DFT results

compound	space group	case	functional	remark	result	observed
Sr₃PbSe₄	Cmmm	-	r²SCAN+rVV10	-	net moment 0.0 μB per atom	-
NiCu8P3	P63	(0001) surface	the study of adsorption in HSE06+D4 (starting from r²SCAN's structures)	-	adsorption energy of H by HSE06+D4 0.15 eV	-
Sr2BiSbO6	P21/c	-	HSE	-	calculated least direct gap 3.98 eV; calculated band gap with spin-orbit coupling 2.80 eV	-
MoTeSe(010) slab	Pnnm	-	r²SCAN+rVV10	-	surface energy 0.2 J/m²	-
chalcopyrite silver indium ditelluride(101) slab	-	-	r²SCAN+rVV10	-	surface energy 0.4 J/m²	-
BaRhPdInSn(112) slab	P4/nmm	-	r²SCAN	-	work function 3.4 eV	-
vulcanite cupric telluride	Pmmn	-	RPBE	on (001)	potential of zero charge in RPBE -0.21 V; double layer's capacitance in RPBE 12.3 μF/cm²	-
La₅CTe₄	I4/m	-	r²SCAN+rVV10	-	net moment 0.0 μB per atom	-
Cs2LiCuTe2	Ibam	-	HSE	-	calculated band gap 2.1 eV	-
Ti₄Al₂Bi	P4/mmm	-	r²SCAN	-	calculated band gap 0.0 eV	-
Mn₂Co₂RhSb₂	P4̄m2	-	r²SCAN	-	net moment 0.0 μB per atom	-
LiUO2(AsO4)·4H2O	P4/n	-	r²SCAN+D4	-	volume 11 Å³ per atom	volume = 11.02 Å³/atom (diffraction)
InAsSe₃	Cmc2₁	-	rev-vdW-DF2	-	volume 25 Å³ per atom	-
scandium zirconate	R3	-	HSE	-	calculated least direct gap 5.85 eV; density 4.87 g/cm³; energy above competing phases 14 meV/atom	-
BiScO4	I41md	-	r²SCAN+rVV10	-	net moment 0.0 μB per atom	-
K₂AgSb	Cmcm	-	r²SCAN+rVV10	-	volume 33 Å³ per atom	K2AgSb (C2221): volume = 33.97 Å³/atom (diffraction)